DFT results

1. wurtzite CdS, [0001] axis strained uniaxially by -1.2%: PBE+D3 cell volume per atom 25.1 Å³/atom [expt.: unstrained CdS (P63mc): volume = 25.12 Å³/atom (diffraction)]
2. GaInO3 (space group #148): PBEsol direction-averaged hole mass m_h (harmonic mean) 1.661 m₀
3. Si9Sn (space group #160): PET-MAD-S 1.6 (machine-learned potential) cell volume per atom 21.5 Å³/atom
4. GaN2Y (space group #156), ε_biax = -1.2% in the (0001) plane: LDA (VWN) calculated lowest direct band-gap energy E_dir 1.403 eV
5. Ba2Bi2O2Se3 (space group #12): PBEsol cell volume per atom 26.1 Å³/atom [expt.: Ba2Bi2O2Se3 (P21/c): volume = 26.45 Å³/atom (295 K, diffraction)]
6. Ga6In2Se5Te3 (space group #156): GLLB-SC calculated band gap E_g 1.07 eV
7. ScTaO4 (space group P2/c), on the lattice of DyTaO4: PBEsol G_Hill 50.28 GPa, E_VRH 130.9 GPa, Poisson's ratio ν_H in the Hill approximation 0.302, polycrystalline longitudinal sound velocity 5.178 km s⁻¹, transverse sound velocity v_t of the polycrystalline aggregate 2.760 km s⁻¹
8. As2NbO10Ta (space group #6): PBE density 4.955 g/cm3, average nearest-neighbor distance 1.768 Å, unit-cell edge length a 4.434 Å, cell parameter along the b axis 3.822 Å, unit-cell edge length c 11.54 Å, conventional-cell β 91.25 deg
9. Ga (space group Cmce), -2.4% uniaxial strain along [010], other dimensions held: PBEsol (remark: without LO-TO splitting) maximum zone-center phonon frequency (no LO-TO splitting) 245 1/cm [expt.: unstrained Ga (Cmce): highest zone-centre phonon = 246 cm⁻¹ (Raman scattering)]
10. Al3Ga4N8Sc (space group #6): PET-OMat-S (machine-learned potential) formation enthalpy -0.98 eV per atom
11. InGa2Al2N5 (space group R3m), -2.4% biaxial strain in the (11-20) plane, other dimensions held: r²SCAN electron effective mass m* 0.24 m₀
12. AlInSb2 (space group #115), under an applied pressure of 4 GPa: PBEsol calculated lowest direct band-gap energy E_dir 0.957 eV
13. BeHg2Zn (space group #4), [001] axis strained uniaxially by -1.5%: PBEsol cell volume per atom 17.6 Å³/atom
14. AlBN2 (space group #187): GW (G0W0 from PBE) calculated lowest direct band-gap energy E_dir 4.226 eV
15. HfNbO4 (space group #7): PBEsol formation enthalpy -3.09 eV per atom
16. CoO4PdRb3 (space group #63): PBE+U unit-cell edge length a 6.356 Å, cell parameter along the b axis 9.861 Å, unit-cell edge length c 11.13 Å